Crystal  Symmetry  experiment  Functional  Remark  Formation energy per atom [eV/atom]
Ni<sub>2</sub>In<sub>3</sub>  P-3m1, no. 164  formation enthalpy = -104 kJ/mol (at 298 K)  SCAN  -  -0.23
Co<sub>2</sub>AuIn<sub>2</sub>  P3m1, no. 156  -  PET-OMat-S (machine-learned potential)  -  0.09
post-perovskite CaRhO<sub>3</sub>  -  -  LAK  doubtful: it includes the strain energy of another functional's geometry  -2.03
PtAgCuAl  Pmmm, no. 47  -  WC  -  -0.38
MgHg<sub>3</sub>Zn<sub>4</sub>S<sub>8</sub>  Pm, no. 6  -  SevenNet-0 (machine-learned potential)  -  -0.60
Fe<sub>3</sub>SnC  Pm-3m, no. 221  -  PBEsol  -  -0.04
Cd<sub>3</sub>SSe<sub>2</sub>  P3m1, no. 156  -  PBEsol  -  -0.58
LaFe10Ga3C  Fmm2  -  PBE  -  -0.17
cubic CsPbF<sub>3</sub>  Pm-3m, no. 221  -  r²SCAN+D3(BJ)  doubtful: it includes the strain energy of another functional's geometry  -2.70
Sc<sub>4</sub>GaN<sub>5</sub>  C2/m, no. 12  -  PBE  -  -1.50
AuCu<sub>2</sub>  Fd-3m, no. 227  -  PBEsol  -  0.02
KMgBi  P4/nmm, no. 129  -  PBEsol+D3(BJ)  -  -0.52